Calculated properties

LDA run on VSn₄S₉Se [P3m1], ε_biax = -1.2% in the (0001) plane finished: net moment = 0.07 μB/atom
PBE run on CoPt₃AgCd₃ [P4mm] finished: net moment = 0.21 μB/atom
PW91 run on Ni₂PtCuAl₂ [P4̄m2] finished: density of states within about 0.2 eV of the Fermi level = 0.611 states/eV per atom
PET-OMAD-S (machine-learned potential) run on rhombohedral Bi [R-3m] finished: volume = 34.4 Å³/atom; vs expt.: volume 35.38 Å³/atom (diffraction)
SevenNet-l3i5+D3(BJ) (machine-learned potential) run on Li2TaNbO6 [R3], +2% biaxial strain in the (0001) plane finished: energy relative to the unstrained cell = 5.472 meV/atom, mean in-plane stress, positive in tension = 4.035 GPa
PBEsol run on In₂AlAsSb₂ [P3m1] (remark: without LO-TO splitting) finished: top optical phonon = 312 cm-1
r²SCAN+D3(BJ)-ATM run on HfTiO4 [Pmc21], +0.75% biaxial strain in the (100) plane finished: mean electronic relative permittivity = 3.428, long-wavelength refractive index (mean over directions) = 1.852; vs expt.: HfTiO4 (orthorhombic, Pbcn): refractive index 2.08 (film, at 550 nm, as deposited, XPS Hf:Ti 0.48:0.52)
WC run on pyrochlore Y₂Hf₂O₇ [Fd3̄m] finished: theoretical band gap = 3.01 eV
PET-OMat-S (machine-learned potential) run on Mn2PtPd [P4/mmm] (remark: not the ground state) finished: lowest optical phonon at the zone centre (negative if imaginary) = 108.1 cm⁻¹
PBEsol run on Eu₂MgO₃ [Immm], (010) in-plane biaxial strain of -2.4%, no out-of-plane cell relaxation finished: mean distance to the nearest neighbour = 2.232 Å, shortest distance from Eu to its first shell of neighbours = 2.335 Å, longest distance from Eu to its first shell of neighbours = 2.480 Å
revTPSS run on Fe₃Ni₂ [P4/mmm] finished: density of states within about 0.2 eV of the Fermi level = 0.649 states/eV per atom, spin polarisation near the Fermi level = -48.49 %, largest spin moment on one atom = 2.684 μB; vs expt.: Fe0.6Ni0.4 (alloy, Fm-3m): ordered moment 2.44 μB (polycrystal, for Fe, 298 K, disordered, neutron scattering)
PBE run on NaLiSb₂F₁₂ [R3̄m], ε_biax = +0.8% in the (101̄0) plane finished: mean electron mass = 0.98 m_e
HSE06@PBE run on MgS [P6₃mc], pressure: 1.5 GPa finished: theoretical smallest direct gap = 4.624 eV
PBEsol run on ThAu₂ [P6/mmm] finished: volume = 21.9 Å³/atom; vs expt.: volume 22.06 Å³/atom (diffraction)
MACE-MPA-0 (machine-learned potential) run on HfGeO₄ [P4̄2₁m], ε_biax = +1.2% in the (001) plane finished: energy relative to the unstrained cell = 3.009 meV/atom, mean in-plane stress, positive in tension = 3.543 GPa
PBE run on NaVS2 [P-3m1] finished: density = 3.126 g/cm³, mean distance to the nearest neighbour = 2.561 Å, lattice constant a = 3.563 Å, lattice constant c = 6.671 Å, shortest distance from V to another atom = 2.462 Å
PBE run on cubic perovskite CsCdF3 [Pm-3m], +1% biaxial strain in the (111) plane finished: energy relative to the unstrained cell = 0.915 meV/atom, mean in-plane stress, positive in tension = 0.819 GPa
PBEsol+D3(BJ) run on Ca3P2 [P-3m1] finished: theoretical smallest direct gap = 1.900 eV
PBE run on Pt3In [Pm-3m], on the lattice of Ag3In finished: density of states within about 0.2 eV of the Fermi level = 0.869 states/eV per atom, mean Fermi velocity = 3.503 10⁵ m/s
PBEsol run on TiAlAs [Fdd2], ε_biax = +3.6% in the (001) plane finished: density of states within about 0.2 eV of the Fermi level = 0.387 states/eV per atom
PBE+D3(BJ) run on Ba₃Sn₂ [P4₃2₁2] finished: hole mass (harmonic mean over directions) = 0.878 m_e
SevenNet-l3i5 (machine-learned potential) run on In₃AlN₃As [P3m1] (remark: doubtful: it relaxed to a cell whose proportions differ from the given one's by over 8%) finished: energy of formation = -0.11 eV/atom
PBEsol run on Pd3Fe [I4/mmm] finished: net moment = 1.01 μB/atom; vs expt.: Pd3Fe (Cu3Au type, Pm-3m): saturation moment per atom 1.1 μB (atomically ordered, low temperature)
PBEsol run on WMo [P2/m] finished: lattice constant a = 2.723 Å, lattice constant b = 4.445 Å, lattice constant c = 7.703 Å, density = 14.95 g/cm³, mean distance to the nearest neighbour = 2.718 Å, β of the conventional cell = 90.08 °
PBE+D3(BJ) run on ZrTaSe4 [P-3m1] finished: resistivity times mean free path, ρλ (along c) = 423.6 10⁻¹⁶ Ω m²
PBE run on NaLiS₂ [P6₃/mmc], ε_biax = +2.25% in the (0001) plane finished: mean electron mass = 0.41 m_e
SevenNet-0 (machine-learned potential) run on YScInN3 [C2/m] finished: volume = 13.2 Å³/atom
PBEsol run on InAl₃O₆ [Cm], ε_biax = -1.5% in the (100) plane finished: lattice constant a = 12.42 Å, lattice constant b = 3.001 Å, lattice constant c = 5.738 Å, density = 4.633 g/cm³, mean distance to the nearest neighbour = 1.813 Å, shortest distance from Al to its first shell of neighbours = 1.744 Å
PBE run on Cr₆RuIrN₂ [P4/mmm], ε_biax = +1% in the (001) plane finished: density of states within about 0.2 eV of the Fermi level = 1.311 states/eV per atom, energy relative to the unstrained cell = 4.048 meV/atom, mean in-plane stress, positive in tension = 5.833 GPa
PBEsol run on lanarkite-type Pb₂MoO₅, under uniaxial strain of +1% in the [100] direction finished: energy relative to the unstrained cell = 0.185 meV/atom, uniaxial stress, positive in tension = 0.540 GPa
SevenNet-0 (machine-learned potential) run on Cd5SSe2Te2 [R3m], +0.5% uniaxial strain along [0001] finished: volume = 31.7 Å³/atom
PET-OMat-S (machine-learned potential) run on TaRuN₂ [P3̄m1] finished: energy of formation = -0.31 eV/atom